Computed values

compound & symmetry & case & method & remark & result & experiment \\
\hline
kesterite copper zinc silicon selenide & - & - & PET-OMat-S (machine-learned potential) & - & enthalpy of formation -0.40 eV atom⁻¹ & - \\
Li3Cl2F & I4/mmm & - & MS2 & - & enthalpy of formation -2.17 eV atom⁻¹ & - \\
hexagonal Gd2RhSi3 & P63/mmc, hexagonal & - & PBE+U & - & volume per atom 19.6 Å³/atom & - \\
rhombohedral BiAsCr2O6 & R3, rhombohedral & - & DFT-PBE & - & volume per atom 12.3 Å³/atom & - \\
YGaN2 & P3m1 & - & vdW-DF2 & - & enthalpy of formation -1.09 eV atom⁻¹ & - \\
rhombohedral AgGa & R-3m, rhombohedral & - & DFT-PBE & doubtful & Fermi velocity averaged over the Fermi surface 10.75 10⁵ m/s & - \\
monoclinic PbGe3Se4 & Cm, monoclinic & under biaxial strain of +2% in the (010) plane, other dimensions fixed & hybrid DFT (HSE06) & - & calculated minimum direct band gap 0.660 eV & - \\
monoclinic Zn2HgS2Se & Cm, monoclinic & - & DFT-PBE & - & directional harmonic mean hole mass ⟨1/mh*⟩⁻¹ 0.199 m0 & - \\
1T-niobium(IV) telluride & P-3m1, trigonal & - & PBE+D3(BJ) & - & lattice parameter along the a axis 3.634 Å; lattice parameter c 6.586 Å; mass density 7.674 g/cm3; mean distance to the closest neighbouring atom 2.789 Å; shortest Nb–X distance (X any atom) 2.789 Å & NbTe2 (P-3m1): a = 3.66 Å (nanostructure); NbTe2 (hexagonal): density 7.6 g/cm³ (298 K) \\
orthorhombic TaHfCN & Pmm2, orthorhombic & - & DFT-PBE & - & enthalpy of formation -0.73 eV atom⁻¹ & - \\
trigonal PbSi2C3 & P3m1, trigonal & under an applied pressure of 3 GPa & HSE06@PBE & - & calculated minimum direct band gap 2.198 eV & - \\
HfSi2C3 & Imm2 & - & DFT-PBE & - & enthalpy of formation 0.28 eV atom⁻¹ & - \\
gallium monoarsenide (GaAs) & - & - & GW (G₀W₀@PBE) & - & calculated minimum direct band gap 1.218 eV & band gap 1.4 eV (cubic, 298 K) \\
rock-salt LaTe & Fm-3m & - & vdW-DF-cx & - & volume per atom 33.2 Å³/atom & volume 33.22 Å³/atom (diffraction) \\
tetragonal hafnium germanate (HfGeO4) & I-4m2, tetragonal & - & DFT-PBE & - & enthalpy of formation -2.45 eV atom⁻¹ & - \\
cubic Ba6In2NF & Fm-3m, cubic & under uniaxial strain of -1.2% in the [001] direction & DFT-PBEsol & - & density of states N(E) averaged over approximately EF ± 0.2 eV 0.905 states/eV per atom; total energy per atom referenced to zero strain 0.524 meV atom⁻¹; uniaxial tensile stress (negative in compression) -0.438 GPa & - \\
Ni2MnGa & I4/mmm & -3% uniaxial strain along [100] & DFT-PBEsol & - & density of states N(E) averaged over approximately EF ± 0.2 eV 0.408 states/eV per atom; Fermi velocity averaged over the Fermi surface 4.439 10⁵ m/s; spin polarisation near the Fermi level 16.92 %; max. atomic spin moment ms 3.098 Bohr magnetons; total energy per atom referenced to zero strain 4.028 meV atom⁻¹; uniaxial tensile stress (negative in compression) -3.613 GPa & unstrained Ni2MnGa (L2_1, Fm-3m): ordered moment 3.86 μB (for Mn) \\
cubic SnSi3Ge4 & P-43m, cubic & - & GFN1-xTB (tight binding) & - & volume per atom 24.1 Å³/atom & - \\
tetragonal HfZr4O10 & I4/m, tetragonal & - & SevenNet-l3i5 (machine-learned potential) & - & elastic stiffness constant C44 61.09 GPa & - \\
orthorhombic Sr2Pb2O3S & Fmm2, orthorhombic & biaxially strained by -1.6% in the (001) plane & rev-vdW-DF2 & - & lattice parameter along the a axis 7.565 Å; unit-cell edge length b 10.33 Å; lattice parameter c 8.626 Å; mass density 6.596 g/cm3; mean distance to the closest neighbouring atom 2.437 Å; d_min(S–first shell) 2.833 Å & - \\
monoclinic La4Co2Sn5 & C2/m, monoclinic & - & DFT-PBE & - & lattice parameter along the a axis 14.33 Å; unit-cell edge length b 4.620 Å; lattice parameter c 11.12 Å; ∠(a, c) of the conventional cell 128.3 degrees & - \\
monoclinic TiCoGeSi3 & C2, monoclinic & - & SevenNet-l3i5 (machine-learned potential) & without LO-TO splitting & highest-frequency Γ mode without LO–TO splitting 452 1/cm & - \\
monoclinic tungsten diphosphide (WP2) & C2/m, monoclinic & - & TPSS & doubtful: it includes the strain energy of another functional's geometry & enthalpy of formation -0.36 eV atom⁻¹ & - \\
h-boron nitride & - & biaxially strained by -1% in the (0001) plane & HSE06@PBE & - & calculated energy band gap 4.89 eV & unstrained BN (hexagonal, P63/mmc): band gap 5.9 eV \\
orthorhombic Pb3CdSn2Te6 & Cmmm, orthorhombic & - & DFT-PBEsol & - & volume per atom 31.4 Å³/atom & - \\
rhombohedral RuCo3GeSi3 & R3, rhombohedral & - & PET-OMat-S (machine-learned potential) & - & lowest zone-center optical phonon frequency (negative if imaginary) 144.1 1/cm & - \\
orthorhombic potassium nitrite (KNO2) & Imm2, orthorhombic & - & MACE-MPA-0+D3(BJ) (machine-learned potential) & - & lowest zone-center optical phonon frequency (negative if imaginary) 98.21 1/cm & - \\
VWSe4 & - & two-dimensional crystal & WC & doubtful & E_vac − EF 5.46 eV & - \\
hexagonal nickel sulphide & - & biaxially strained by -1.2% in the (11-20) plane & DFT-PBE & doubtful & Fermi velocity averaged over the Fermi surface 3.489 10⁵ m/s & - \\
hexagonal HfTaWC & P-6m2, hexagonal & - & DFT (r2SCAN) & - & calculated energy band gap 0.00 eV & - \\
rhombohedral germanium(II) selenide & - & - & RPBE & doubtful: it relaxed to a cell whose proportions differ from the given one's by over 8%; without LO-TO splitting & highest-frequency Γ mode without LO–TO splitting 177 1/cm & GeSe (gamma, hexagonal layered, P63mc): highest zone-centre phonon 269 cm⁻¹ (Raman spectroscopy) \\
monoclinic LiBSe2 & Cm, monoclinic & under an applied pressure of 5 GPa & DFT-PBEsol & - & volume per atom 16.7 Å³/atom & - \\